Calculated properties

LaAgOSe (P4/nmm, no. 129)
functional: r2SCAN+D3(BJ)-ATM
remark: without LO-TO splitting
ω<sub>max</sub>(Γ): 440 1/cm

intermetallic CaLiBi (I4/mmm, no. 139), in the CaMgBi lattice
functional: PET-OMAD-S (machine-learned potential)
remark: without LO-TO splitting
ω<sub>max</sub>(Γ): 277 1/cm

intermetallic SrIrZn<sub>2</sub> (R3m, no. 160)
functional: SG4
remark: without LO-TO splitting
ω<sub>max</sub>(Γ): 235 1/cm

fergusonite LaNbO<sub>4</sub>
functional: DFT (PBEsol)
remark: without LO-TO splitting
ω<sub>max</sub>(Γ): 783 1/cm
expt.: highest zone-centre phonon = 803.4 cm⁻¹ (monoclinic fergusonite, powder, 300 K, Raman spectroscopy)

Al3In2As5 (Imm2)
functional: PET-MAD-S 1.6 (machine-learned potential)
remark: without LO-TO splitting
ω<sub>max</sub>(Γ): 352 1/cm

silver oxide Ag<sub>2</sub>O<sub>3</sub> (Fdd2, no. 43)
functional: SevenNet-l3i5+D3(BJ) (machine-learned potential)
remark: without LO-TO splitting
ω<sub>max</sub>(Γ): 520 1/cm

intermetallic Ti<sub>3</sub>Cu<sub>2</sub> (I4/mmm, no. 139)
functional: PET-OMAD-S (machine-learned potential)
remark: without LO-TO splitting
ω<sub>max</sub>(Γ): 283 1/cm

D022 TaPd3 (I4/mmm), +1.5% biaxial strain in the (001) plane
functional: r2SCAN meta-GGA
remark: without LO-TO splitting
ω<sub>max</sub>(Γ): 202 1/cm

SrGdO4 (Cm), on the lattice of SrLaO4
functional: MACE-MPA-0 (machine-learned potential)
remark: without LO-TO splitting
ω<sub>max</sub>(Γ): 947 1/cm

zirconium silver oxide ZrAg<sub>5</sub>O<sub>3</sub> (P31m, no. 157)
functional: HSE06 hybrid DFT
remark: without LO-TO splitting
ω<sub>max</sub>(Γ): 707 1/cm

yttrium nitride Y<sub>3</sub>N<sub>2</sub> (R-3m, no. 166)
functional: HSE06+D3(BJ)
remark: without LO-TO splitting
ω<sub>max</sub>(Γ): 481 1/cm

Ge<sub>2</sub>BiInTe<sub>5</sub> (Cm, no. 8)
functional: MACE-MPA-0 (machine-learned potential)
remark: without LO-TO splitting
ω<sub>max</sub>(Γ): 157 1/cm